Simulation summary

Formula & Symmetry & Case & Method & Remark & Total (electronic + ionic) dielectric constant & lab value \\
\hline
CaZrO₃ & P3m1, no. 156 & - & DFT (LDA) & - & 18 & CaZrO3 (perovskite, Pnma): static permittivity 28 (ceramic) \\
YSc₂InN₄ & I4̄m2, no. 119 & +1.5% (001) biaxial strain & DFT-PBEsol & doubtful & 148 & - \\
GaB₂N₃ & Imm2, no. 44 & +1.6% (001) biaxial strain & DFT-PBEsol & - & 9 & - \\
Zr₃Si₃N₈ & R3̄m, no. 166 & - & DFT-PBEsol & - & 31 & - \\
smithsonite (ZnCO3) & R-3c & -2.4% uniaxial strain along [0001] & DFT-PBEsol & - & 10 & unstrained ZnCO3 (smithsonite, R-3c): static permittivity 9.5 \\
zinc-blende BeS & F-43m & -3% uniaxial strain along [001] & DFT-PBE & - & 7 & - \\
double perovskite Ba2ScNbO6 & Fm-3m & +1.6% biaxial strain in the (001) plane, other dimensions held & DFT-PBEsol & - & 81 & unstrained Ba2ScNbO6 (phase not stated): static permittivity 35.7 (ceramic, microwave) \\
rutile TiO₂ & P4₂/mnm, no. 136 & -1% (001) biaxial strain & DFT-PBEsol & doubtful: two programs disagree under PBEsol & 363 & unstrained TiO2 (rutile, P42/mnm): static permittivity 100 (298 K) \\
Mg2TiHfO6 & R3 & - & DFT-PBEsol & - & 16 & - \\
reidite (ZrSiO₄) & - & -2% (100) biaxial strain & DFT-PBEsol & - & 16 & unstrained ZrSiO4 (zircon, I41/amd): static permittivity 12 (293 K) \\
K₂MgO₂ & Immm, no. 71 & - & DFT-PBEsol & doubtful & 8 & - \\
CuAu-ordered GaAlN₂ & P4̄m2, no. 115 & - & DFT (LDA) & - & 9 & - \\
3R-CuGaO₂ & - & - & DFT-PBEsol & - & 10 & - \\
hawleyite (CdS) & - & pressurized to 2 GPa & DFT-PBE & doubtful & 10 & CdS (wurtzite, P63mc) at ambient pressure: static permittivity 8.7 (298 K, clamped) \\
Na₂HCl & R3̄m, no. 166 & -2.4% biaxial (0001) strain at constant perpendicular cell length & DFT-PBEsol & - & 8 & - \\
GeSiO₄ & Cmmm, no. 65 & pressurized to 2 GPa & DFT-PBE & - & 13 & - \\
cubic perovskite BaZrO₃ & - & +2% (111) biaxial strain & DFT-PBE & doubtful & 124 & unstrained BaZrO3 (cubic perovskite, Pm-3m): static permittivity 36 (ceramic, 300 K, dielectric spectroscopy) \\
α-HfNBr & - & pressurized to 2 GPa & PBE+D3(BJ) & - & 15 & - \\
GeSi5C6 & P3m1 & on the lattice of SnSi5C6 & DFT-PBE & - & 11 & - \\
CsNbF6 & R-3 & - & DFT-PBEsol & - & 7 & - \\
Li₂NbPO₆ & R3, no. 146 & - & DFT-PBE & - & 17 & - \\
wurtzite GaN & - & +3.6% biaxial (112̄0) strain at constant perpendicular cell length & DFT-PBEsol & doubtful & 12 & unstrained GaN (wurtzite, P63mc): static permittivity 8.9 \\
zinc-blende MgSe & - & - & PBE+D3(BJ) & - & 7 & - \\
delafossite LaCuO2 & R-3m & - & DFT-PBE & - & 13 & - \\